Calculated properties

At the optB86b-vdW level, cubic CaF₂ (Fm3̄m) shows an isotropic shear modulus of 41.4 GPa, an isotropic Young's modulus of 107 GPa, an isotropic Poisson's ratio of 0.290, an elastic constant C11 of 164 GPa, an elastic constant C12 of 44.9 GPa and an elastic constant C13 of 44.9 GPa. When it is measured, the shear modulus is 41.8 GPa (fluorite, isotropic polycrystalline average), the Young's modulus is 98.6 GPa, the Poisson's ratio is 0.283 (polycrystal, 298 K, Hill average computed from single-crystal elastic constants), the C11 is 164.94 GPa (fluorite, single crystal, 295.5 K, adiabatic) and the C12 is 43.98 GPa (single crystal, 298 K).

According to optB88-vdW, C15 ZrFe2 (Fd-3m) has an isotropic shear modulus of 61.3 GPa, an isotropic Young's modulus of 163 GPa, an isotropic Poisson's ratio of 0.329, an elastic constant C11 of 220 GPa, an elastic constant C12 of 128 GPa and an elastic constant C13 of 128 GPa. In the lab, ZrFe2 (Fd-3m) shows a shear modulus of 75.6 GPa (C15 Laves, polycrystal, corrected for porosity, ultrasonic pulse-echo), a Young's modulus of 186 GPa (polycrystal, sound velocities) and a Poisson's ratio of 0.26 (polycrystal, derived from the sound-velocity E and G of Okada et al.).

At the HSEsol level, orthorhombic CsPbBr₃ (Pnma) shows an isotropic shear modulus of 7.16 GPa, an isotropic Young's modulus of 19.1 GPa, an isotropic Poisson's ratio of 0.335, an elastic constant C11 of 31.0 GPa, an elastic constant C12 of 12.2 GPa and an elastic constant C13 of 18.0 GPa. In experiments on it, the Young's modulus is 15.8 GPa.

According to optB88-vdW, GGG (Gd₃Ga₅O₁₂) has an isotropic shear modulus of 78.9 GPa, an isotropic Young's modulus of 203 GPa, an isotropic Poisson's ratio of 0.287, an elastic constant C11 of 259 GPa, an elastic constant C12 of 109 GPa and an elastic constant C13 of 109 GPa. In experiments on it, the shear modulus is 88.41 GPa (garnet, single crystal, 293 K, Hill average of single-crystal constants, adiabatic, ultrasonic pulse), the Young's modulus is 225 GPa (garnet, single crystal), the Poisson's ratio is 0.28 (garnet, single crystal, average from measured elastic constants, Brillouin scattering), the C11 is 287 GPa (garnet) and the C12 is 114 GPa (garnet, single crystal, 298 K).

According to HSEsol, gamma'-MoC (P63/mmc) has an isotropic shear modulus of 147 GPa, an isotropic Young's modulus of 392 GPa, an isotropic Poisson's ratio of 0.333, an elastic constant C11 of 602 GPa, an elastic constant C12 of 185 GPa and an elastic constant C13 of 361 GPa. Measurements on MoC (hexagonal) find a Poisson's ratio of 0.204.

According to PBE, dolomite CaMg(CO₃)₂ has an isotropic shear modulus of 43.1 GPa, an isotropic Young's modulus of 111 GPa, an isotropic Poisson's ratio of 0.288, an elastic constant C11 of 188 GPa, an elastic constant C12 of 63.9 GPa and an elastic constant C13 of 53.0 GPa. When it is measured, the shear modulus is 45.7 GPa (dolomite, 298 K, Voigt-Reuss-Hill average), the Young's modulus is 116.6 GPa (dolomite), the Poisson's ratio is 0.293 (295 K, Voigt-Reuss-Hill average of measured elastic constants), the C11 is 205 GPa (ultrasonic), the C12 is 71 GPa (dolomite, 298 K) and the C13 is 57.4 GPa (ultrasonic).

According to PBE0, ceria (CeO₂) has an isotropic shear modulus of 82.8 GPa, an isotropic Young's modulus of 219 GPa, an isotropic Poisson's ratio of 0.325, an elastic constant C11 of 403 GPa, an elastic constant C12 of 112 GPa and an elastic constant C13 of 112 GPa. When it is measured, the shear modulus is 82.7 GPa (cubic fluorite, ceramic, ultrasonic shear sound speed and XRD density), the Young's modulus is 249 GPa (fluorite, polycrystal, 298 K), the Poisson's ratio is 0.311 (cubic), the C11 is 403 GPa (Brillouin scattering) and the C12 is 105 GPa (fluorite, single crystal, 298 K).

At the r2SCAN+D4 level, khatyrkite (CuAl₂) shows an isotropic shear modulus of 45.5 GPa, an isotropic Young's modulus of 121 GPa, an isotropic Poisson's ratio of 0.330, an elastic constant C11 of 202 GPa, an elastic constant C12 of 84.8 GPa and an elastic constant C13 of 69.9 GPa. As measured, it has a shear modulus of 41.4 GPa (4.2 K, ultrasonic pulse-echo), a Young's modulus of 109.9 GPa (theta phase, 4.2 K, pulse-echo-overlap ultrasound) and a Poisson's ratio of 0.34 (4.2 K, ultrasonic pulse-echo).

According to vdW-DF-cx, C14 TiCr2 (P63/mmc) has an isotropic shear modulus of 73.4 GPa, an isotropic Young's modulus of 197 GPa, an isotropic Poisson's ratio of 0.345, an elastic constant C11 of 333 GPa, an elastic constant C12 of 152 GPa and an elastic constant C13 of 158 GPa.

At the PBE0 level, cubic perovskite KNbO₃ shows an isotropic shear modulus of 130 GPa, an isotropic Young's modulus of 321 GPa, an isotropic Poisson's ratio of 0.236, an elastic constant C11 of 438 GPa, an elastic constant C12 of 85.7 GPa and an elastic constant C13 of 85.7 GPa. Experimentally, it has a C11 of 255 GPa (cubic perovskite) and a C12 of 80 GPa (cubic perovskite).

According to r2SCAN+rVV10, CeRhAs (Pnma) has an isotropic shear modulus of 34.6 GPa, an isotropic Young's modulus of 93.8 GPa, an isotropic Poisson's ratio of 0.355, an elastic constant C11 of 110 GPa, an elastic constant C12 of 57.0 GPa and an elastic constant C13 of 80.5 GPa.

At the HSE06+D3 level, K (Im-3m) shows an isotropic shear modulus of 1.66 GPa, an isotropic Young's modulus of 4.42 GPa, an isotropic Poisson's ratio of 0.327, an elastic constant C11 of 5.0 GPa, an elastic constant C12 of 3.9 GPa and an elastic constant C13 of 3.9 GPa. In the lab, it shows a shear modulus of 1.3 GPa (bcc), a Young's modulus of 3.53 GPa (bcc, 90 K), a Poisson's ratio of 0.35 (bcc, 298 K, annealed), a C11 of 4.16 GPa (6 K) and a C12 of 3.15 GPa (bcc, single crystal, 295 K).